{"compound": "Co2Pt7", "space_group": "P-31m", "method": "MACE-MPA-0 (machine-learned potential)", "bulk modulus [GPa]": 254}
{"compound": "Ta5Al", "space_group": "Cmmm", "system": "uniaxial strain ∥ [010]: +2.25%", "method": "PBEsol", "density of states within about 0.2 eV of the Fermi level [states/eV per atom]": 0.951, "energy relative to the unstrained cell [meV/atom]": 4.490, "uniaxial stress, positive in tension [GPa]": 3.872}
{"compound": "D019 WCo3", "space_group": "P6_3/mmc", "system": "(0001)-plane biaxial strain: +2.4%, cell clamped out of plane", "method": "HSE06", "remark": "doubtful", "energy relative to the unstrained cell [meV/atom]": 8.783, "mean in-plane stress, positive in tension [GPa]": 1.476}
{"compound": "CrRuP", "space_group": "Pnma", "system": "(001)-plane biaxial strain: +2.4%, cell clamped out of plane", "method": "PBEsol", "computed smallest direct gap [eV]": 0.312}
{"compound": "WAl5", "space_group": "R32", "system": "ε_biax = -1% in the (10-10) plane", "method": "LDA+SOC", "density of states within about 0.2 eV of the Fermi level [states/eV per atom]": 0.252, "energy relative to the unstrained cell [meV/atom]": 2.866, "mean in-plane stress, positive in tension [GPa]": -3.119}
{"compound": "MoAg4", "space_group": "I4/mmm", "method": "EAM (force field)", "lowest optical phonon at the zone centre (negative if imaginary) [cm⁻¹]": 59.80}
{"compound": "K5PdAgO2", "space_group": "P4/mmm", "method": "M06-2X", "remark": "doubtful", "computed smallest direct gap [eV]": 3.332}
{"compound": "Ir2Cu4Al9", "space_group": "P-3m1", "method": "SevenNet-0 (machine-learned potential)", "bulk modulus [GPa]": 117}
{"compound": "Ni3CoInBi", "space_group": "P-6m2", "method": "HSE06", "remark": "without LO-TO splitting", "highest zone-center phonon frequency [cm⁻¹]": 244}
{"compound": "In6S7", "space_group": "P21/m", "system": "+0.75% biaxial strain in the (001) plane", "method": "BLYP", "computed smallest direct gap [eV]": 0.392, "experimental value": "unstrained In6S7 (P21/m): band gap 0.93 eV (optical band-edge spectroscopy)"}
{"compound": "Fe3N", "space_group": "P-6m2", "method": "PBEsol", "elastic constant C11 [GPa]": 416.7, "elastic constant C12 [GPa]": 151.0, "elastic constant C13 [GPa]": 147.0, "elastic constant C33 [GPa]": 490.2, "elastic constant C44 [GPa]": 97.84, "Poisson's ratio (Hill average)": 0.287, "experimental value": "Fe3N (ε, P6322): Poisson's ratio 0.32"}
{"compound": "CaCo2P2", "space_group": "I4/mmm", "method": "r2SCAN", "density of states within about 0.2 eV of the Fermi level [states/eV per atom]": 0.430, "spin polarisation near the Fermi level [%]": 20.57, "largest spin moment on one atom [μB]": 0.740, "experimental value": "ordered moment 0.35 μB (single crystal, for Co, 4.2 K, zero-field 59Co NMR)"}
{"compound": "Cs2InBr4Cl", "space_group": "I4mm", "method": "HSE06", "volume [Å³ per atom]": 43}
{"compound": "Cd2Zn2SeTe3", "space_group": "P3m1", "method": "MACE-MPA-0 (machine-learned potential)", "volume [Å³ per atom]": 32}
{"compound": "zinc(II) selenide", "space_group": "P6_3mc", "system": "using the ZnS cell parameters", "method": "r2SCAN", "mean electron effective mass [electron masses]": 0.15, "experimental value": "unstrained ZnSe (F-43m): electron mass 0.14 m_e (298 K)"}
{"compound": "Sc2TeS", "space_group": "R3m", "system": "+2% biaxial strain in the (10-10) plane, other dimensions held", "method": "LDA", "computed band gap [eV]": 0.0}
{"compound": "V5IrSi2", "space_group": "P-4m2", "method": "PET-OMat-S (machine-learned potential)", "bulk modulus [GPa]": 208}
{"compound": "MgNi2O3", "space_group": "Cmmm", "system": "using the MgCu2O3 cell parameters", "method": "PBEsol+DMFT", "largest lasting moment of a d shell in the paramagnet [μB]": 1.809, "largest instantaneous moment of a d shell [μB]": 1.864}
{"compound": "CoPt5Zn4", "space_group": "P4/mmm", "system": "ε_biax = +1% in the (001) plane", "method": "PBEsol+DMFT", "computed band gap [eV]": 0.0}
{"compound": "RuCo3Rh", "space_group": "R3m", "method": "r2SCAN", "density of states within about 0.2 eV of the Fermi level [states/eV per atom]": 0.960, "spin polarisation near the Fermi level [%]": -31.93, "largest spin moment on one atom [μB]": 1.943}
{"compound": "SrLi6F8", "space_group": "R-3", "method": "PET-MAD-S 1.6 (machine-learned potential)", "shear modulus (Hill average) [GPa]": 25.64, "Young's modulus (Hill average) [GPa]": 67.23, "elastic constant C11 [GPa]": 100.7, "elastic constant C12 [GPa]": 45.21, "elastic constant C13 [GPa]": 38.58, "elastic constant C33 [GPa]": 88.86}
{"compound": "γ-MoC", "space_group": "P-6m2", "system": "+1.5% biaxial strain in the (0001) plane, other dimensions held", "method": "SCAN", "density of states within about 0.2 eV of the Fermi level [states/eV per atom]": 0.204, "mean Fermi velocity [10⁵ m/s]": 5.691, "energy relative to the unstrained cell [meV/atom]": 10.69, "mean in-plane stress, positive in tension [GPa]": 12.12}
{"compound": "Mg2ZnO3", "space_group": "P-3m1", "method": "r2SCAN", "lattice constant a [Å]": 2.989, "lattice constant c [Å]": 7.302, "density [g/cm³]": 4.762, "mean distance to the nearest neighbour [Å]": 2.101}
{"compound": "Cu3AgO4", "space_group": "P2", "method": "PBEsol", "volume [Å³ per atom]": 12}